Task: estimate the PBEsol result for orthorhombic Ag3Sn (+1.6% biaxial strain in the (001) plane).
Answer: lattice constant a 4.864 Å, lattice constant b 6.025 Å, lattice constant c 5.038 Å, density 9.950 g/cm³, mean distance to the nearest neighbour 2.900 Å and shortest distance from Ag to its first shell of neighbours 2.896 Å
When Ag3Sn (Pmmn) is measured, a = 4.78, b = 5.968, c = 5.184 Å (diffraction, on the paper's own axes). When unstrained Ag3Sn (Cu3Ti type (oP8), Pmmn) is measured, the density is 9.93 g/cm³.

Q: What does PBE give for La2PtAlSi2 (Imm2)?
A: The lattice constant a is 4.253 Å, the lattice constant b is 4.307 Å, the lattice constant c is 14.91 Å, the density is 6.762 g/cm³ and the mean distance to the nearest neighbour is 2.709 Å.

Q: What does PBE+D3(BJ) give for NbWS2Te2 (P3m1, No. 156) (-3% uniaxial strain along [11-20])?
A: The lattice constant a is 3.378 Å, the lattice constant c is 12.95 Å, the density is 7.888 g/cm³, the mean distance to the nearest neighbour is 2.530 Å, the shortest distance from Te to its first shell of neighbours is 2.711 Å and the longest distance from Te to its first shell of neighbours is 2.791 Å.

Task: estimate the PBEsol result for ordered Hf0.25Zr0.75O2 (P-4m2, No. 115) (-3% uniaxial strain along [110]).
Answer: lattice constant a 3.541 Å, lattice constant c 10.41 Å, density 7.389 g/cm³, mean distance to the nearest neighbour 2.059 Å, shortest distance from O to its first shell of neighbours 2.055 Å and longest distance from O to its first shell of neighbours 2.061 Å